DFT results

| formula | symmetry | theory | V/N [Å3/atom] | observed |
|---|---|---|---|---|
| Al2Ti | I41/amd | GGA-PBE | 16 | Al2Ti (Cmmm): volume 16.09 Å³/atom (diffraction) |